DFT results

r2SCAN gives Fe12Sm2P7 [P-6, #174] a mean Bader basin volume (Sm) of 16.0 Å³, a mean Bader basin volume (Fe) of 10.8 Å³ and a mean Bader basin volume (P) of 15.8 Å³.

r2SCAN gives SnAgMg [F-43m, #216] an elastic constant (C11) of 89.3 GPa, an elastic constant (C12) of 52.2 GPa and an elastic constant (C44) of 30.5 GPa.

r2SCAN+U+rVV10 shifted to the HSE06 gap gives TiMnRbCl6 [C2/c, #15] a refractive index at 589 nm (at 24° from c) of 1.73, a refractive index at 589 nm (at 25° from a) of 1.75 and a refractive index at 589 nm (along b) of 1.76.

GW (G0W0 from r2SCAN) predicts that marcasite-type ruthenium diphosphide has a calculated band gap of 0.95 eV. As measured, RuP2 (Pnnm) has a band gap of 1.0 eV (powder, 300 K, handbook value).

r2SCAN gives PrRuGe [P4/nmm] a colour CIELAB (L*) of 76, a colour CIELAB (a*) of -6, a colour CIELAB (b*) of 5 and a colour CIELAB (C*) of 7.

r2SCAN predicts that GaCr2V3 [P4/mmm, #123] has a nearest neighbours (V–Cr) of 2.52 Å and a nearest neighbours (V–Ga) of 2.65 Å.

HSE06 gives Co3Rb2F8 [C2/m, #12] a sizes of the largest moments within atomic spheres (Co) of 2.65 μB.

r2SCAN gives La2MgZrO6 [P21/c] an electrons per atom (filled shells, O 2p) of 4.9 and a band centre from the valence band top (filled shells, O 2p) of -1.47 eV.

r2SCAN predicts that RbNpIrO6 [Imma] has a magnetic moment of 0.00 μB/atom.

r2SCAN predicts that Au2CdF8 [P4/mcc, #124] has a distance to the next valence band of 0.00 eV.

r2SCAN+rVV10 gives C10H8CdN6Se2 [P21/c, #14] a bulk over shear modulus of 2.87, a longitudinal sound speed of 2.89 km/s, a transverse sound speed of 1.41 km/s, a mean sound speed of 1.58 km/s, a Debye temperature of 204 K and a minimum lattice thermal conductivity of 0.59 W/(m K).

r2SCAN+rVV10 gives Pa3CeCs3Se8 [R-3m, #166] a field gradient Vzz (Cs) of -11.4 ×10²¹ V/m², a field gradient's asymmetry (Cs) of 0.57, a quadrupole coupling size (Cs) of 0.945 MHz and a highest NQR line (Cs) of 0.196 MHz.

r2SCAN+U gives V2Al2O7 [C2/c, #15] a mean Bader basin volume (Al) of 3.4 Å³, a mean Bader basin volume (V) of 7.8 Å³ and a mean Bader basin volume (O) of 14.7 Å³.

r2SCAN predicts that Sn2In3IrSc3 [P-62m, #189] has a permittivity at 633 nm (ε1) of 10 and a permittivity at 633 nm (ε2) of 18.

r2SCAN+U gives RbCr3O8 [C2/m] a hole mass (along b) of 7.7 m_e and a hole mass (along a) of 11 m_e.

r2SCAN gives Pd5Y4La [P4/mmm, #123] a volume of 22.0 Å³/atom.

r2SCAN gives Li4SnSe4 [Pnma] an energy above hull of 0.0 meV/atom, a cohesive energy of 3.31 eV/atom, a density of 3.71 g/cm³ and a formation energy with spin-orbit coupling of -1.118 eV/atom. When it is measured, the density is 3.791 g/cm³ (orthorhombic, single crystal, calculated from X-ray cell).

r2SCAN predicts that Pd2Y [P6/mmm, #191] has an absorption of a small sphere in water (400 to 700 nm) of 13 μm²/μm³ and an absorption of a small sphere in water (700 to 1350 nm) of 6.4 μm²/μm³.

r2SCAN gives AuMg2Sc [Cmcm, #63] a mean Bader charge (Sc) of 1.40 e and a mean Bader charge (Au) of -3.43 e.

HSE06 gives TlCs2SbBr6 [P21/c, #14] a calculated least direct gap of 1.96 eV, a calculated band gap with spin-orbit coupling of 1.45 eV and a calculated least direct gap with spin-orbit coupling of 1.45 eV.

r2SCAN gives Ca2Ir4Ga3Sn [P-4m2] a unscreened plasma energy of free electrons of 4.14 eV, a least unscreened plasma energy over polarisations of 2.90 eV, a lowest plasmon of 13.43 eV, a plasmonic quality −ε1/ε2 at 633 nm of 0.16, a sunlight absorbed by an opaque piece of 39 % and a daylight through a 10 nm film of 22 %.

r2SCAN+U predicts that beta-sodium ferrite has an electron effective mass of 16.00 m_e.

r2SCAN predicts that Pd5FeS [P4/mmm, #123] has a field gradient Vzz (Fe) of 4.73 ×10²¹ V/m², a field gradient's asymmetry (Fe) of 0.00, a field gradient Vzz (S) of 1.10 ×10²¹ V/m², a field gradient's asymmetry (S) of 0.00, a quadrupole coupling size (S) of 1.85 MHz and a highest NQR line (S) of 0.925 MHz.

r2SCAN gives Au3AgSc2 [P4mm, #99] a calculated band gap with spin-orbit coupling of 0.00 eV.